When CsSbS2 (space group P21/c) is calculated with r2SCAN meta-GGA, the a is 7.822 Å, the b-axis length is 9.895 Å, the lattice constant c is 7.114 Å and the angle between the a and c axes is 101.36 degrees. Measurements on it find a = 7.715, c = 7.059 Å (structure determination, on the paper's own axes). When Mn3Si (space group Fm-3m) is calculated with HSEsol, the a is 6.089 Å. In the lab, Mn3Si (Fm-3m) shows a = 5.722 Å (cubic DO3 (ordered Fe3Al type), powder X-ray diffraction). When dhcp La (space group P63/mmc) is calculated with PBE0, the spin contribution to the La magnetic moment is 0.00 Bohr magnetons. When TlPbI3 (space group Cmcm) is calculated with DFT-LDA, the formation energy from the elements is -0.6 eV/atom.